DFT results

LDA predicts that Li2O in Pn-3m has a volume of 11 A^3/atom. In the lab, Li2O (Fm-3m) shows a volume of 8.19 Å³/atom (diffraction).
MS2 gives ordered CdSe0.5Te0.5 in P-4m2 a volume of 31 A^3/atom.
PBE gives ordered ZrGe0.5Si0.5O4 in I-4 (-2.4% uniaxial strain along [110]) a unit-cell parameter c of 10.73 Å, a density ρ of 5.507 g/cc, a nearest-neighbor distance averaged over all atoms of 1.790 Å, a shortest center-to-vertex distance in the O coordination polyhedron of 1.663 Å, a longest O bond length in the first coordination shell of 1.784 Å and an avg. transverse strain ε_T of 0.780 %.
PET-OMAD-S (machine-learned potential) predicts that InGa2BN4 in Cm (at 5 GPa) has a volume of 11 A^3/atom.
PBE0@PBE gives willemite-II Si3N4 in I-43d (-2% biaxial strain in the (001) plane) a theoretical E_gap of 6.2 eV. When unstrained Si3N4 (Fd-3m) is measured, the band gap is 5.05 eV.
PBEsol gives ordered Ge0.2Si0.8C in P3m1 a density ρ of 3.820 g/cc, a nearest-neighbor distance averaged over all atoms of 1.893 Å, a cell parameter a of 3.108 Å, a unit-cell parameter c of 12.73 Å and an average distance from the Ge site to its 4 nearest neighbors of 1.944 Å.
r²SCAN gives GeSiN2O in P21 a ΔH_f of -1.2 eV per atom.
PBE gives ordered In0.5Ga0.5Se0.5Te0.5 in Ima2 (+0.75% biaxial strain in the (001) plane) a longest Te bond length in the first coordination shell of 2.682 Å and a lattice strain Δd/d_0 of the (001) planes of -0.636 %.
r²SCAN gives O3-CoNaO2 (+1.6% uniaxial strain along [1-100]) a cell parameter a of 2.917 Å, a unit-cell parameter c of 15.38 Å, a density ρ of 5.057 g/cc, a nearest-neighbor distance averaged over all atoms of 2.028 Å, a shortest center-to-vertex distance in the Co coordination polyhedron of 1.937 Å and a longest Co bond length in the first coordination shell of 1.951 Å. When unstrained CoNaO2 (rhombohedral, ABCABC oxygen packing, R-3m) is measured, a = 2.88, c = 15.58 Å (powder).
HSE06 predicts that ordered LiCl0.75Br0.25 in R-3m (at 2 GPa) has a theoretical E_gap of 6.6 eV.
WC gives rhombohedral BaTiO3 in R3m (-1.5% biaxial strain in the (0001) plane) a theoretical E_gap of 2.1 eV. Experimentally, unstrained BaTiO3 (perovskite, P4mm) has a band gap of 3.3 eV (approximate).
Stillinger-Weber (force field) predicts that Cd5HgS5Se in P3m1 (at 0.5 GPa) has a volume of 25 A^3/atom.
r²SCAN gives Cu2S in Cmcm a ΔH_f of -0.2 eV per atom. In the lab, Cu2S (α) shows a formation enthalpy of -80.115 kJ/mol (298 K).
RPBE gives ω-Ta a density of states N(E) averaged over approximately E_F ± 0.2 eV of 1.109 states/eV per atom and a mean Fermi speed of 4.334 10⁵ m/s.
PBE0@PBE predicts that Ge8S3Se4Te in Pm (+3% shear strain between [001] and [010]) has a theoretical minimum direct energy gap of 1.648 eV.
PET-OMat-S+D3(BJ) (machine-learned potential) gives Zn2HgBeTe4 in I-42m a Voigt–Reuss–Hill shear modulus of 21.88 GPa, a Hill-averaged Young's modulus of 57.18 GPa, a maximum phonon frequency at Γ (simulation cell) of 446.4 cm-1 and an energy difference ΔE with respect to the Pmm2 arrangement having 29% dissimilar-atom pairs of -0.231 meV atom⁻¹.
PBE gives V2Ti4ZrN7 in R3m (-1% biaxial strain in the (0001) plane) a cell parameter a of 2.983 Å, a unit-cell parameter c of 52.10 Å, a density ρ of 5.986 g/cc, a nearest-neighbor distance averaged over all atoms of 2.104 Å, a shortest center-to-vertex distance in the Ti coordination polyhedron of 2.097 Å and a longest Ti bond length in the first coordination shell of 2.130 Å.
PBE+D3(BJ) predicts that MoSeS in C2/m (+2% biaxial strain in the (100) plane) has a volume of 19 A^3/atom.
PBEsol predicts that MoTaTi in Imma has a ΔH_f of -0.1 eV per atom.
LDA gives NiCo3Si4 in R3 a density of states N(E) averaged over approximately E_F ± 0.2 eV of 0.378 states/eV per atom.
r²SCAN predicts that Ni3Hf in P63/mmc has a volume of 13 A^3/atom.
PBE predicts that IrRu in P-6m2 has a volume of 14 A^3/atom.
r²SCAN gives Sc5InN6 in P-6m2 a m_e* of 0.63 m₀.
r²SCAN predicts that InNbLaC in P63mc has a theoretical E_gap of 0.0 eV.
PBE gives MnCoF4 in Cmm2 (+0.8% uniaxial strain along [010]) a maximum site-projected spin moment of 4.546 μB, an energy difference ΔE with respect to the unstrained lattice of 0.176 meV atom⁻¹ and a uniaxial stress (+ tensile, − compressive) of 1.008 GPa.
r2SCAN0 gives cadmoselite (CdSe) (at 4 GPa) a theoretical minimum direct energy gap of 2.853 eV. Measurements on CdSe (hexagonal, P63mc) at ambient pressure find a band gap of 1.74 eV.
SevenNet-l3i5 (machine-learned potential) predicts that GaInScN3 in Cm has a volume of 14 A^3/atom.
MACE-MPA-0+D3(BJ) (machine-learned potential) predicts that TiMg2GeO6 in R3 has a bulk modulus of 166 GPa.
PBEsol predicts that a free-standing 2D crystal of Bi2MnS4 (-0.5% biaxial strain in its plane) has a nearest-neighbor distance averaged over all atoms of 2.645 Å, a thickness t measured between outermost atomic centres of 9.572 Å, a shortest center-to-vertex distance in the S coordination polyhedron of 2.589 Å and a longest S bond length in the first coordination shell of 2.688 Å.
HSE06 gives CrYO3 in R-3c a net magnetization of 0.0 Bohr magnetons per atom.
r²SCAN gives half-Heusler BiPtY a lowest ω_opt(Γ) (< 0 if imaginary) of 111.9 cm-1.
PBEsol predicts that Ba2TiNbO6 in P-3m1 has a ΔH_f of -2.9 eV per atom.